First-principles data

| Crystal | Symmetry | Case | Theory | Result | experiment |
|---|---|---|---|---|---|
| PbSnO2 | P4mm | 1:1 superlattice | r2SCAN+D3(BJ) | mass density 8.052 g/cm^3; average distance from each atom to its closest neighbor 2.234 angstrom; cell length a 3.877 angstrom; lattice parameter c 4.910 angstrom; average distance from Sn to its 4 nearest neighbors 2.196 angstrom; average distance from Pb to its 4 nearest neighbors 2.346 angstrom | - |
| Al3CuNiCo | Pmma | 2:2 superlattice | PBEsol | mass density 6.080 g/cm^3; average distance from each atom to its closest neighbor 2.464 angstrom; cell length a 12.30 angstrom; length of lattice vector b 2.844 angstrom; lattice parameter c 8.188 angstrom; average distance from Ni to its 8 nearest neighbors 2.492 angstrom | - |
| CdHgC2N4 | R-3m | 1 + 1 superlattice | HSE06 | mass density 5.942 g/cm^3; average distance from each atom to its closest neighbor 1.520 angstrom; cell length a 3.623 angstrom; lattice parameter c 28.99 angstrom; average distance from Cd to its 6 nearest neighbors 2.396 angstrom; average distance from Hg to its 6 nearest neighbors 2.419 angstrom | - |
| Co3ScB2 | P6/mmm | - | PBEsol | mass density 6.789 g/cm^3; average distance from each atom to its closest neighbor 2.154 angstrom; cell length a 4.840 angstrom; lattice parameter c 2.935 angstrom; average distance from Co to its 4 nearest neighbors 2.026 angstrom | a = 4.889 Å (298 K) |
| CoRuIrMgC | Pmmm | 3:3 superlattice | PBEsol | mass density 10.62 g/cm^3; average distance from each atom to its closest neighbor 2.102 angstrom; cell length a 3.753 angstrom; length of lattice vector b 4.028 angstrom; lattice parameter c 12.06 angstrom; average distance from Ru to its 2 nearest neighbors 2.003 angstrom | - |
| Ta4Al3Si3 | P2/c | 2 + 2 superlattice | r2SCAN | mass density 9.442 g/cm^3; average distance from each atom to its closest neighbor 2.622 angstrom; cell length a 6.214 angstrom; length of lattice vector b 7.422 angstrom; lattice parameter c 9.164 angstrom; lattice angle β of the conventional cell 132.3 ° | - |
| PbCo3Ca2 | R-3m | - | PBEsol | mass density 7.278 g/cm^3; average distance from each atom to its closest neighbor 2.774 angstrom; cell length a 5.237 angstrom; lattice parameter c 13.37 angstrom; average distance from Co to its 6 nearest neighbors 2.644 angstrom | - |
| NbTaN2 | Pmm2 | 2:2 superlattice | r2SCAN | mass density 10.96 g/cm^3; average distance from each atom to its closest neighbor 2.082 angstrom; cell length a 2.912 angstrom; length of lattice vector b 9.033 angstrom; lattice parameter c 10.44 angstrom; average distance from Ta to its 3 nearest neighbors 2.122 angstrom | - |
| NbAs2 | C2/m | - | r2SCAN | mass density 7.387 g/cm^3; average distance from each atom to its closest neighbor 2.608 angstrom; cell length a 9.370 angstrom; length of lattice vector b 3.416 angstrom; lattice parameter c 7.835 angstrom; lattice angle β of the conventional cell 119.5 ° | density = 7.41 g/cm³ (monoclinic), a = 9.356, b = 3.382, c = 7.797 Å (powder XRD, on the paper's own axes) |
| TaHfSi | Pnma | - | r2SCAN | mass density 12.27 g/cm^3; average distance from each atom to its closest neighbor 2.639 angstrom; cell length a 6.949 angstrom; length of lattice vector b 3.596 angstrom; lattice parameter c 8.396 angstrom; average distance from Ta to its 6 nearest neighbors 2.681 angstrom | - |
| BaSrRuNbO6 | R-3m | 2 + 2 superlattice | r2SCAN | mass density 6.592 g/cm^3; average distance from each atom to its closest neighbor 2.157 angstrom; cell length a 5.685 angstrom; lattice parameter c 27.80 angstrom; average distance from Sr to its 12 nearest neighbors 2.817 angstrom; average distance from Ba to its 12 nearest neighbors 2.865 angstrom | - |
| LiCo2Ge | Fm-3m | - | PBEsol | mass density 7.767 g/cm^3; average distance from each atom to its closest neighbor 2.393 angstrom; cell length a 5.527 angstrom; average distance from Li to its 8 nearest neighbors 2.393 angstrom | a = 5.673 Å (diffraction) |
| PdCuTe2Se2 | P2 | 4 + 4 superlattice | r2SCAN | mass density 6.933 g/cm^3; average distance from each atom to its closest neighbor 2.517 angstrom; cell length a 5.137 angstrom; length of lattice vector b 15.30 angstrom; lattice parameter c 7.106 angstrom; lattice angle β of the conventional cell 90.64 ° | - |
| L21 Co2MnGe | - | - | PBEsol | mass density 9.024 g/cm^3; average distance from each atom to its closest neighbor 2.448 angstrom; cell length a 5.653 angstrom; average distance from Ge to its 8 nearest neighbors 2.448 angstrom | a = 5.75 Å (polycrystal, X-ray diffraction) |
| Cu4MoNbTi6 | Pmmm | 2:2 superlattice | PBEsol | mass density 6.869 g/cm^3; average distance from each atom to its closest neighbor 2.650 angstrom; cell length a 3.126 angstrom; length of lattice vector b 8.927 angstrom; lattice parameter c 12.65 angstrom; average distance from Mo to its 14 nearest neighbors 2.842 angstrom | - |
| TiZrGe | P4/nmm | - | r2SCAN | mass density 6.459 g/cm^3; average distance from each atom to its closest neighbor 2.742 angstrom; cell length a 3.829 angstrom; lattice parameter c 7.425 angstrom; average distance from Zr to its 5 nearest neighbors 2.812 angstrom | - |
| Al3RhCoMo | Pmma | 2:2 superlattice | r2SCAN | mass density 7.092 g/cm^3; average distance from each atom to its closest neighbor 2.491 angstrom; cell length a 4.096 angstrom; length of lattice vector b 9.499 angstrom; lattice parameter c 8.153 angstrom; average distance from Rh to its 8 nearest neighbors 2.543 angstrom | - |
| GaInZnCu4Mn | P4/mmm | 1:1 superlattice | PBEsol | mass density 8.668 g/cm^3; average distance from each atom to its closest neighbor 2.582 angstrom; cell length a 3.989 angstrom; lattice parameter c 6.732 angstrom; average distance from Ga to its 12 nearest neighbors 2.642 angstrom; average distance from In to its 12 nearest neighbors 2.719 angstrom | - |
| Ni2TeSe3S3 | P-31m | 2:2 superlattice | PBEsol | mass density 5.939 g/cm^3; average distance from each atom to its closest neighbor 2.361 angstrom; cell length a 6.425 angstrom; lattice parameter c 9.042 angstrom; average distance from Se to its 2 nearest neighbors 2.456 angstrom; average distance from S to its 2 nearest neighbors 2.239 angstrom | - |
| GaCo2Mo | I4/mmm | - | PBEsol | mass density 9.750 g/cm^3; average distance from each atom to its closest neighbor 2.547 angstrom; cell length a 3.732 angstrom; lattice parameter c 6.935 angstrom; average distance from Co to its 12 nearest neighbors 2.578 angstrom | - |
| Mg2ZrTiO6 | R3 | 1 + 1 superlattice | r2SCAN | mass density 4.356 g/cm^3; average distance from each atom to its closest neighbor 1.970 angstrom; cell length a 5.175 angstrom; lattice parameter c 13.99 angstrom; average distance from Ti to its 3 nearest neighbors 1.893 angstrom; average distance from Zr to its 3 nearest neighbors 2.009 angstrom | - |
| Rb2Zn2AsP | P-3m1 | 2 + 2 superlattice | PBEsol | mass density 4.232 g/cm^3; average distance from each atom to its closest neighbor 2.790 angstrom; cell length a 4.143 angstrom; lattice parameter c 21.52 angstrom; average distance from P to its 3 nearest neighbors 2.392 angstrom; average distance from As to its 3 nearest neighbors 2.392 angstrom | - |
| Pt2Al | I4/mmm | - | r2SCAN | mass density 15.84 g/cm^3; average distance from each atom to its closest neighbor 2.585 angstrom; cell length a 2.847 angstrom; lattice parameter c 10.80 angstrom; average distance from Pt to its 14 nearest neighbors 2.896 angstrom | - |
| Nb4ZrHfN2 | P21/m | 2:2 superlattice | r2SCAN | mass density 9.116 g/cm^3; average distance from each atom to its closest neighbor 2.322 angstrom; cell length a 6.597 angstrom; length of lattice vector b 3.295 angstrom; lattice parameter c 11.22 angstrom; lattice angle β of the conventional cell 90.03 ° | - |
| tetragonal GeAs | - | - | r2SCAN | mass density 6.013 g/cm^3; average distance from each atom to its closest neighbor 2.493 angstrom; cell length a 3.692 angstrom; lattice parameter c 5.979 angstrom; average distance from As to its 5 nearest neighbors 2.624 angstrom | density = 6.1 g/cm³ (tetragonal high-pressure phase (distorted NaCl), quenched, X-ray density), a = 3.715, c = 5.832 Å (tetragonal high-pressure phase (distorted NaCl), quenched, X-ray precession photographs) |
| InCuTb2C | P4/mmm | - | PBEsol | mass density 8.949 g/cm^3; average distance from each atom to its closest neighbor 2.390 angstrom; cell length a 4.926 angstrom; lattice parameter c 3.887 angstrom; average distance from Tb to its 2 nearest neighbors 2.463 angstrom | - |
| In2Zn2As2SeS | Pm | 1:1 superlattice | HSE06 | mass density 5.107 g/cm^3; average distance from each atom to its closest neighbor 2.493 angstrom; cell length a 7.143 angstrom; length of lattice vector b 4.164 angstrom; lattice parameter c 7.213 angstrom; lattice angle β of the conventional cell 109.7 ° | - |
| NiCoCr4B4 | Pmmm | 1:1 superlattice | r2SCAN | mass density 7.087 g/cm^3; average distance from each atom to its closest neighbor 1.966 angstrom; cell length a 3.016 angstrom; length of lattice vector b 4.350 angstrom; lattice parameter c 6.587 angstrom; average distance from Co to its 4 nearest neighbors 1.991 angstrom | - |
| Pt2Ni2Ti | P2/m | 1:1 superlattice | r2SCAN | mass density 13.59 g/cm^3; average distance from each atom to its closest neighbor 2.630 angstrom; cell length a 4.542 angstrom; length of lattice vector b 2.750 angstrom; lattice parameter c 10.91 angstrom; lattice angle β of the conventional cell 94.96 ° | - |
| TaNbAu8Ag2 | P4/mmm | 1 + 1 superlattice | r2SCAN | mass density 16.36 g/cm^3 | - |
| Au10CrTi | Pmma | 2:2 superlattice | r2SCAN | mass density 16.56 g/cm^3; average distance from each atom to its closest neighbor 2.837 angstrom; cell length a 12.34 angstrom; length of lattice vector b 4.006 angstrom; lattice parameter c 8.393 angstrom; average distance from Cr to its 12 nearest neighbors 2.891 angstrom | - |
| Pu2Ir3Rh3B4 | P6/mmm | 2 + 2 superlattice | PBEsol | mass density 15.05 g/cm^3; average distance from each atom to its closest neighbor 2.283 angstrom; cell length a 5.586 angstrom; lattice parameter c 11.56 angstrom; average distance from Rh to its 4 nearest neighbors 2.158 angstrom; average distance from Ir to its 4 nearest neighbors 2.173 angstrom | - |